CoNiSi<sub>4</sub> in C2/m, (001) in-plane biaxial strain of -1.5%
functional: DFT-PBEsol
longest distance from Si to its first shell of neighbours: 2.750 Å
strain normal to the (001) plane: 1.530 %

zinc blende indium(III) phosphide, (001) in-plane biaxial strain of -3%
functional: SevenNet-0 (machine-learned potential)
energy relative to the unstrained cell: 14.97 meV/atom
mean in-plane stress, positive in tension: -3.022 GPa

Al2YSc3O9 in P3m1
functional: DFT-PBEsol
volume: 10.6 Å³/atom

HgIn2S4 in Fd-3m
functional: DFT-PBEsol
density: 5.755 g/cm³
mean distance to the nearest neighbour: 2.565 Å
lattice constant a: 10.88 Å
mean distance from the In site to its 6 nearest neighbours: 2.617 Å
expt.: density = 5.815 g/cm³ (spinel, X-ray density), a = 10.812 Å

Li4NCl in R-3m
functional: DFT-PBE
volume: 12.8 Å³/atom

Cu<sub>2</sub>Co<sub>3</sub> in P-3m1, at the lattice parameters of Cu<sub>2</sub>Al<sub>3</sub>
functional: PW91
magnetic moment: 1.10 μB/atom

hexagonal sodium bismuthide in P6<sub>3</sub>/mmc
functional: DFT-PBE
lowest optical phonon at the zone centre (negative if imaginary): -32.99 cm⁻¹

ordered Mg<sub>0.75</sub>Zn<sub>0.25</sub>O in Pmm2, (010) in-plane biaxial strain of +0.75%
functional: PET-OMat-S (machine-learned potential)
volume: 11.6 Å³/atom

HfSeO, nanosheet
functional: DFT-PBEsol
remark: doubtful
ionization potential: 3.60 eV

ordered Sn<sub>0.75</sub>Ge<sub>0.25</sub>O in Cm, pressurized to 3 GPa
functional: rev-vdW-DF2
lattice constant a: 4.837 Å
lattice constant b: 4.626 Å
lattice constant c: 11.28 Å
density: 6.485 g/cm³
mean distance to the nearest neighbour: 2.071 Å
shortest distance from Ge to its first shell of neighbours: 1.926 Å

NbWO<sub>4</sub> in P2<sub>1</sub>/c, pressurized to 2 GPa
functional: SCAN
theoretical band gap: 0.00 eV

alpha-sodium metaaluminate in R-3m
functional: DFT-r2SCAN
lowest optical phonon at the zone centre (negative if imaginary): 208.4 cm⁻¹
mean electronic relative permittivity: 2.785
long-wavelength refractive index (mean over directions): 1.669
birefringence (extraordinary less ordinary index): -0.057
expt.: NaAlO2 (Pna21): refractive index = 1.566 (at 589 nm)

B2 CoFe in Pm-3m
functional: DFT-PBE
formation energy: -0.07 eV/atom

Pb<sub>2</sub>ZrSnO<sub>6</sub> in Amm2
functional: DFT-PBEsol
remark: doubtful
hole mass (harmonic mean over directions): 0.640 m_e

TiTa<sub>3</sub>Nb<sub>2</sub>C<sub>3</sub> in Cm
functional: PET-OMat-S (machine-learned potential)
remark: without LO-TO splitting
highest zone-center phonon: 656 cm-1

Pb<sub>3</sub>Sn<sub>2</sub>TiO<sub>9</sub> in Pm
functional: PW91
remark: doubtful: it includes the strain energy of another functional's geometry
formation energy: -1.70 eV/atom

CdZn<sub>2</sub>O<sub>3</sub> in Cm, +0.75% [100] uniaxial strain
functional: PET-OMat-S (machine-learned potential)
energy relative to the unstrained cell: 0.205 meV/atom
uniaxial stress, positive in tension: 0.643 GPa

zinc(II) selenide (ZnSe) in P4/nmm, (001) in-plane biaxial strain of -1.5%
functional: PBEsol+D3(BJ)-ATM
energy relative to the unstrained cell: 2.309 meV/atom
mean in-plane stress, positive in tension: -1.247 GPa

ZrCu<sub>2</sub>Cd in Fm-3m
functional: MS2
density of states within about 0.2 eV of the Fermi level: 0.339 states/eV per atom
mean Fermi velocity: 5.716 10⁵ m/s

TiTaCN in R3m, pressurized to 6 GPa
functional: DFT-PBEsol
density of states within about 0.2 eV of the Fermi level: 0.307 states/eV per atom
mean Fermi velocity: 7.258 10⁵ m/s

Rb2AgSbCl6 in Fm-3m, +2.4% biaxial strain in the (111) plane, other dimensions held
functional: PBE0@PBE
theoretical smallest direct gap: 3.870 eV

InGaO3 in R-3
functional: DFT-PBE
lattice constant a: 5.305 Å
lattice constant c: 14.31 Å
density: 6.642 g/cm³
mean distance to the nearest neighbour: 2.013 Å

Al<sub>8</sub>C<sub>3</sub>Si<sub>3</sub> in Cm, (001) in-plane biaxial strain of -1%
functional: PET-OMat-S (machine-learned potential)
volume: 15.7 Å³/atom

ScInGa<sub>2</sub>O<sub>6</sub> in P-3m1, (0001) in-plane biaxial strain of -1%
functional: DFT (LDA)
theoretical band gap: 2.14 eV